Computed values

In₂SnTe [P4/nmm] / r2SCAN+rVV10 / enthalpy of formation -0.03 eV atom⁻¹
Ta11Al4 [P2/m] / r2SCAN / crystallographic density Dx 13.45 g/cc / formation energy with respect to competing phases 24 meV/atom / E_coh 6.97 eV atom⁻¹ / density of states at the Fermi level 0.64 per eV per atom
Ca6Pt5 [C2/m] / r2SCAN / G 24 GPa / E 62 GPa
Ga₇BN₈ [Cm] / r2SCAN / electronic dielectric permittivity εel (r2SCAN meta-GGA) 5.44
In₂Te₂S [Imm2] / r2SCAN+rVV10 / average volume per atom 32.7 Å³ per atom
LiHfON [P4/mmm] / HSE06 / calculated direct band gap 0.73 eV / calculated E_gap with SO coupling 0.61 eV
hexagonal potassium hexafluorogermanate [P6₃mc] / r2SCAN / net spin moment 0.00 μ_B/atom
ZrFe3Ge2 [P63/mmc] / r2SCAN / G 59 GPa / E 155 GPa
Lu8Y7SbO24 [P-3m1] / r2SCAN0 / average volume per atom 14.6 Å³ per atom
AsS₂ [C2] / r2SCAN+rVV10 / enthalpy of formation -0.13 eV atom⁻¹
Ba2AgAl7 [P4mm] / r2SCAN / average volume per atom 23.5 Å³ per atom
La₂C₂Se [C2/c] / r2SCAN / net spin moment 0.00 μ_B/atom
TiNb₂C₃ [C2/m], dilute S dopant / r2SCAN / ΔH_sol(S on C site) 0.29 eV / E_sol(S_C) at the solubility limit 1.89 eV / change in supercell volume on replacing one carbon atom with sulfur 10.2 Å³
strontium plumbate (SrPbO₃) [Imma] / HSE06 / calculated E_gap 1.12 eV; vs experiment: SrPbO3 (Pnma): band gap = 1.76 eV (optical)
Pd₂AgH₂ [I4/mmm] / r2SCAN / net spin moment 0.00 μ_B/atom
Au₃Tl₃P₂ [R-3m] / r2SCAN+rVV10 / average volume per atom 24.6 Å³ per atom
Cu₂SiSe₃ [Imm2] / r2SCAN / average volume per atom 20.7 Å³ per atom
SrCdGa₃ [I-4m2] / r2SCAN+rVV10 / contribution of {001} to the surface area of the equilibrium crystal shape (ECS) 0.1 %
Ni₂CrSe₄ [C2/m] / r2SCAN / enthalpy of formation -0.48 eV atom⁻¹
Ga₃AlN₄ [Pm] / derived from HSE06, and from the study of doping limits (r2SCAN, against HSE06's band edges) / Fermi energy range ΔEF between the two doping limits 4.28 eV
PdGeS3 [C2/m] / DD-r2SCANH with spin-orbit coupling / calculated E_gap 2.29 eV
Fe₃InSn₂(0001) slab [P6/mmm] / r2SCAN (remark: on the Fe3In side of (0001), next to Fe) / r2SCAN activation energy for dissociation of adsorbed H₂O 0.65 eV / r²SCAN barrier height Eb for dissociative chemisorption of gaseous H₂O 0.27 eV / dissociative chemisorption energy of H₂O with fragments on neighbouring sites at the r²SCAN level -1.69 eV / ETS(H₂O dissociation, r²SCAN) 0.266 eV
Au₃Sn₄ [R-3m] / r2SCAN+rVV10 / bulk modulus B 86 GPa
HfNb3C4 [C2/m], (101) surface / r2SCAN / E_surf 1.68 J m-2
Ca₂NiO₃Cl [P4/nmm] / r2SCAN+U+rVV10 (remark: the magnetic order is undecided) / largest atomic magnetic moment 1.06 μ_B / μ0M 0.12 T / magnitude of the spin polarisation P at the Fermi energy 100 % / E(lowest non-FM order) − E(FM) 0.0 meV per magnetic atom
AlCr₂O₆ [P321], face: (0 0 1) / a learned potential, on slabs that it relaxed and DFT didn't / area-weighted surface energy of the Wulff shape (MLIP-relaxed slabs, no DFT relaxation) 0.70 J m-2 / percentage area of the dominant form in the equilibrium habit, from slabs optimised with a machine-learned interatomic potential and not DFT 54 % / equilibrium crystal shape (ECS) flatness (slabs relaxed by ML potential, not DFT) 1.6 / elongation of the Wulff polyhedron based on surface slabs relaxed by a machine-learned force field instead of DFT 1 / Wulff shape sphericity (MLIP-relaxed slabs, no DFT relaxation) 0.86 / relative area of the {001} form in the equilibrium morphology (slabs optimised with a machine-learning force field, not by DFT) 0.00 %
Nd₂PtGe₃ [Pmm2] / r2SCAN / crystallographic density Dx 8.74 g/cc / formation energy with respect to competing phases 37 meV/atom / density of states at the Fermi level 0.43 per eV per atom
MgCdSe₂ [P-4m2], neutral Mg vacancy defect (VMg), magnesium-rich environment / r2SCAN / formation energy 5.46 eV
yttrium tritelluride (YTe₃) [Cmcm] / r2SCAN+rVV10 / crystallographic density Dx 6.50 g/cc / formation energy with respect to competing phases -26 meV/atom / E_coh 4.03 eV atom⁻¹ / density of states at the Fermi level 0.20 per eV per atom
ScRh₄In₃(001) slab [I4/mmm] / r2SCAN / E_surf 1.68 J m-2
MgHf₂O₅ [Cmcm] / r2SCAN / bulk modulus B 161 GPa
BeB₂C₂ [Pmmn] / HSEsol / calculated direct band gap 1.58 eV / crystallographic density Dx 2.38 g/cc / formation energy with respect to competing phases 34 meV/atom